Computed values

Q: What does GGA-PBEsol give for the rubidium potassium bromide RbK₅Br₆ (space group C2/m, No. 12)?
A: The mean distance from the Br site to its 6 nearest neighbours is 3.295 Å.

Q: What does LDA give for the indium gallium aluminum nitride In₂GaAlN₄ (space group Pm, No. 6)?
A: The volume is 12.9 Å³/atom.

Task: estimate the GGA-PBEsol result for GaAlAsP (space group Cm, No. 8) (+3% strain applied along the [100] axis).
Answer: hole mass (harmonic mean over directions) 0.222 m_e, energy relative to the unstrained cell 7.038 meV/atom and uniaxial stress, positive in tension 3.513 GPa

Q: What does PBE0@PBE give for a 2D sheet of zirconium tin platinum selenide ZrSn₂PtSe₈?
A: The theoretical smallest direct gap is 1.581 eV.

Q: What does SevenNet-0 (machine-learned potential) give for LiAgTaNbO₆ (space group R3, No. 146)?
A: The lowest optical phonon at the zone centre (negative if imaginary) is 67.66 cm⁻¹.

Task: estimate the B3LYP result for NaPO3 (space group R-3c).
Answer: theoretical smallest direct gap 3.758 eV

Task: estimate the GGA-PBE result for colquiriite LiCaAlF₆.
Answer: lattice constant a 5.072 Å, lattice constant c 9.759 Å, density 2.871 g/cm³ and mean distance to the nearest neighbour 1.907 Å
Experiment gives it a = 4.996, c = 9.636 Å (diffraction) and a density of 2.99 g/cm³ (trigonal, 300 K).

Q: What does GGA-PBEsol give for the lanthanum scandium aluminum oxide La₂ScAlO₆ (space group R-3, No. 148) (biaxial ε∥ = -1%, (0001) plane)?
A: The lattice constant a is 5.501 Å, the lattice constant c is 13.45 Å, the density is 6.299 g/cm³, the mean distance to the nearest neighbour is 2.013 Å, the shortest distance from La to its first shell of neighbours is 2.386 Å and the longest distance from La to its first shell of neighbours is 2.386 Å.

Q: What does GGA-PBE give for ordered RuGe₀.₂₅Si₀.₇₅ (space group R3, No. 146)?
A: The energy of formation is -0.51 eV/atom.

Task: estimate the PET-OMat-S (machine-learned potential) result for Ge5SnN8 (space group Pm).
Answer: volume 13.4 Å³/atom

Task: estimate the RPBE result for the Mn-Fe-Ni compound MnFeNi₂ (space group Pmmm, No. 47) (biaxial ε∥ = +2%, (100) plane).
Answer: density of states within about 0.2 eV of the Fermi level 0.777 states/eV per atom, spin polarisation near the Fermi level -50.18 % and largest spin moment on one atom 3.316 μB

Task: estimate the r²SCAN result for the bismuth scandium oxide BiScO₃ (space group R-3c, No. 167).
Answer: energy of formation -2.46 eV/atom

Task: estimate the PET-OMat-S (machine-learned potential) result for ordered Ta₀.₅Nb₀.₅Co₂ (space group P-6m2, No. 187).
Answer: bulk modulus 208 GPa

Task: estimate the HSE06@PBE result for ordered Hg₀.₂₅Cd₀.₇₅S (space group Pm, No. 6) (pressure: 4.5 GPa).
Answer: theoretical band gap 1.77 eV

Task: estimate the GGA-PBEsol result for NbMoN2 (space group P-3m1) (+2.4% biaxial strain in the (10-10) plane).
Answer: density of states within about 0.2 eV of the Fermi level 0.438 states/eV per atom and mean Fermi velocity 5.438 10⁵ m/s

Q: What does GGA-PBEsol give for ordered Na₀.₄Li₀.₆F (space group I4/mmm, No. 139) (biaxial ε∥ = +3%, (001) plane)?
A: The strain normal to the (001) plane is -1.500 %.

Q: What does LDA give for rock-salt YTe (space group Fm-3m, No. 225)?
A: The density of states within about 0.2 eV of the Fermi level is 0.535 states/eV per atom and the mean Fermi velocity is 8.296 10⁵ m/s.

Q: What does SCAN give for fluorite-type Al₂Cu (biaxial ε∥ = +3%, (001) plane)?
A: The theoretical band gap is 0.00 eV.
In experiments on unstrained Al2Cu (Al2Cu type, I4/mcm), the band gap is 0 eV (a metal, no gap).

Q: What does PET-MAD-S 1.6 (machine-learned potential) give for wurtzite ZnO (space group P6₃mc, No. 186) (+1% strain applied along the [11-20] axis)?
A: The lowest optical phonon at the zone centre (negative if imaginary) is 91.75 cm⁻¹.

Task: estimate the GGA-PBE result for the cadmium vanadium oxide CdV₂O₆ (space group C2/m, No. 12).
Answer: energy of formation -2.12 eV/atom

Task: estimate the GGA-PBEsol result for InGaAl2O6 (space group Cm) (+1.5% biaxial strain in the (100) plane) (remark: doubtful).
Answer: hole mass (harmonic mean over directions) 3.040 m_e

Q: What does GGA-PBE give for the scandium lutetium tantalum oxide ScLuTa₂O₈ (space group Imm2, No. 44)?
A: The energy of formation is -3.21 eV/atom.

Q: What does LDA give for FeNiGe (space group P63/mmc) (+2.4% biaxial strain in the (11-20) plane)?
A: The net moment is 0.53 μB/atom.

Q: What does GGA-PBEsol give for NbCoSn half-Heusler (biaxial ε∥ = -0.75%, (001) plane) (remark: doubtful)?
A: The static permittivity is 35.1.